r2SCAN with independent particles and HSE06's gap, at 589 nm predicts that Hg3TiTcO3F7 (space group Pc) has an optical birefringence at λ = 589 nm (provided ħω is below the direct bandgap) of 1.412 and a refractive index at 589 nm (for photon energies below the direct gap) of 2.75. r²SCAN gives the lithium gallium aluminum oxide Li3GaAl2O6 (space group C2/m, no. 12) a ρ of 4.02 g/cc, an energy relative to the most stable decomposition products of 20 meV per atom and a cohesive energy per atom of 5.35 eV per atom. r2SCAN, averaged at 300 K gives CdI2-type GeI2 (space group P-3m1, no. 164) a mean hole effective mass mh* of 1.13 m0. HSE06 predicts that Sr2AlSbO6 (space group I4/m, no. 87) has a calculated bandgap of 4.28 eV. r²SCAN gives the strontium tin oxide Sr2SnO4 (space group Cmce, no. 64) a volume per atom of 14.9 Å³ per atom. the Bethe-Salpeter equation (on r2SCAN's bands) gives KBa4B3N6 (space group Im-3m, no. 229) (gap: G0W0) a lowest singlet exciton binding energy from the Bethe–Salpeter equation of 0.535 eV, an energy of the first bright exciton relative to the lowest singlet of 107 meV, a total oscillator strength of the first bright excitonic transition of 2.16 per nm³ and an oscillator strength of the first bright exciton along its strongest polarization direction of 2.2 per nm³. r²SCAN gives ScRh3HgIn intermetallic (space group P3m1, no. 156) a ρ of 11.27 g/cc, a cohesive energy per atom of 4.47 eV per atom and a N(EF) of 0.264 per eV per atom. PBEsol predicts that Li2Tl (space group Cmcm) has an electron-phonon resistivity at 300 K of 18.0 μΩ cm. r2SCAN+rVV10 predicts that Tl2CdSe2 (space group I-42d) has a static εr of 31.5. r²SCAN predicts that IrSbS (space group Pmn2_1, no. 31) has a volume per atom of 19.4 Å³ per atom. In experiments on IrSbS (Pca21), the volume is 18.23 Å³/atom (diffraction). r²SCAN predicts that the lithium molybdenum palladium silicide Li4MoPdSi2 (space group R3m, no. 160) has a volume per atom of 13.8 Å³ per atom. r2SCAN+rVV10 gives TaO2(ClO2) (space group Pc) a net spin moment of 0.00 μB per atom. G0W0@r2SCAN gives Lu2CCl2 (space group R-3m) a minimum direct G0W0 band gap (r2SCAN starting point) of 2.06 eV and a difference between the direct and fundamental band gaps (G0W0 from r2SCAN) of 0.11 eV. r²SCAN gives TlBa2TeO6 (space group I4/m, no. 87) an enthalpy of formation of -1.98 eV per atom. r²SCAN gives LaBe2Ga2 intermetallic (space group I4/mmm, no. 139) a line resistivity at 8 nm linewidth and 300 K (square cross-section, r2SCAN) of 33.2 μΩ cm. HSE06 predicts that CuAl4Sb3Te2 (space group I-4m2, no. 119) has a calculated minimum direct energy gap of 1.57 eV. r2SCAN+rVV10 predicts that the lithium cadmium antimonide LiCdSb (space group P6_3mc, no. 186) has a net spin moment of 0.00 μB per atom. r²SCAN gives the vanadium phosphide VP4 (space group C2/c, no. 15) a ρ of 3.51 g/cc and a cohesive energy per atom of 4.09 eV per atom. r²SCAN predicts that the rubidium sodium copper chloride RbNa2CuCl4 (space group Cmcm, no. 63) has a net spin moment of 0.00 μB per atom. r²SCAN gives MgAuBi intermetallic (space group F-43m, no. 216) a volume per atom of 24.4 Å³ per atom. a learned potential, at 300 K with vibrations, on a structure that the potential relaxed and DFT didn't gives the magnesium titanium iridium boride Mg2TiIr5B2 (space group P4/mbm, no. 127) a mean atomic volume at T = 300 K from a machine-learned force field with lattice vibrations of 13.14 Å³ per atom. r2SCAN+rVV10 gives the silver indium selenide AgInSe2 (space group R-3m, no. 166) an enthalpy of formation of -0.48 eV per atom. Experiment gives AgInSe2 (I-42d) a formation enthalpy of -241.8 kJ/mol. GW (G0W0@r2SCAN) gives the strontium hafnium nitride SrHfN2 (space group P4/nmm, no. 129) (start: r²SCAN) a calculated bandgap of 2.86 eV. r2SCAN+rVV10 gives RbPo2 (space group I4/mmm) an enthalpy of formation of -0.60 eV per atom. r²SCAN gives YNiPt3Cu intermetallic (space group P-6m2, no. 187) a net spin moment of 0.15 μB per atom. r²SCAN predicts that Mg3V6C2N6 (space group P-31m, no. 162) has a shear modulus of 157.4 GPa and a modulus of elasticity of 379 GPa. r²SCAN gives ordered Hg0.25Zn0.75S (space group I-42m, no. 121) a static εr of 10.7. HSE06 gives Th2HgP2O2 (space group P4_2/nmc, no. 137) a calculated minimum direct energy gap of 0.70 eV, a ρ of 9.39 g/cc and an energy relative to the most stable decomposition products of 64 meV per atom. r²SCAN predicts that YCu4In (space group F-43m) has a ρ of 8.22 g/cc, an energy relative to the most stable decomposition products of -28 meV per atom, a cohesive energy per atom of 3.99 eV per atom and a N(EF) of 0.04 per eV per atom. HSE06 predicts that the calcium oxide CaO (space group P6_3/mmc, no. 194) has a calculated minimum direct energy gap of 5.50 eV. As measured, CaO (phase not stated) has a smallest direct gap of 6.88 eV (2 K, at X). r²SCAN gives Re7Tc2 (space group R-3m) a calculated bandgap of 0.00 eV. linear response in r2SCAN predicts that YAlSi2 (space group P-3m1) has an EPC constant λ calculated with r2SCAN of 0.39.